Formula	Symmetry	Theory	Calculated band gap [eV]	lab value
AgAsSeS	Pm, #6	HSE06	0.19	-
EuY3(PO4)4	Cm	HSE06	3.55	-
RaTiAs₂O₈	C2/m, #12	r²SCAN	3.10	-
VPtS₂	R3̄m, #166	HSE06	0.00	-
MgCu₂SiS₄	Pmn2₁, #31	HSE06	3.07	band gap = 3.2 eV (powder, UV/Vis/NIR diffuse reflectance)
URaRbO₄	I4mm, #107	HSE06	3.67	-
Fr2NbI2Br4	I4/mmm	HSE06	1.10	-
C12H18Cl2N2O2	P-1	HSE06	3.98	-
melilite-type MgCa₂Ge₂O₇	-	r²SCAN	4.32	-
Pu₂Ba₃NaO₉	Cm, #8	HSE06	2.53	-
ReAcK₂O₆	Fm3̄m, #225	HSE06	3.01	-
Zr₃BSe₂	Fddd, #70	r²SCAN	0.00	-
ScInAs₂O₈	I4̄m2, #119	HSE06	4.86	-
Gd₄EuN₅	I4/mmm, #139	HSE06	0.00	-
RbPuCl6	P-31c	HSE06	2.32	-
ZrCuI₆	C2, #5	HSE06	1.02	-
MgV₃P₄O₁₄	P2₁/c, #14	HSE06	3.61	-
FrLiZnSe2	I-4m2	r²SCAN+rVV10	2.32	-
LaCe3Ac4N8	R-3m	HSE06	0.00	-
AgPd₄Mg	C2/m, #12	r²SCAN	0.00	-
AuAgO₂	P2₁/c, #14	HSE06	1.82	-
SnIn₂Sr₅	I4/mcm, #140	r²SCAN	0.00	-
KInP2S7	C2	HSE06	3.20	-
ZrNiBa₂S₅	Cmc2₁, #36	HSE06	1.23	-
TiMg₃Li₂O₆	C2/m, #12	HSE06	4.75	-
Co₂NiRb₂S₄	Fmmm, #69	r²SCAN	0.82	-
Sc2Co2Sn	Cmmm	r²SCAN	0.00	-
HgRb₂B₉Se₉	P1̄, #2	HSE06	2.84	-
PuMnCl₆	C2/m, #12	HSE06	1.81	-
AgK₂As	Cmcm, #63	HSE06	1.82	-
SrAl2Te4	Cccm	r²SCAN+rVV10	1.88	-
Pd₉Zr₂Mg	P4/mmm, #123	r²SCAN	0.00	-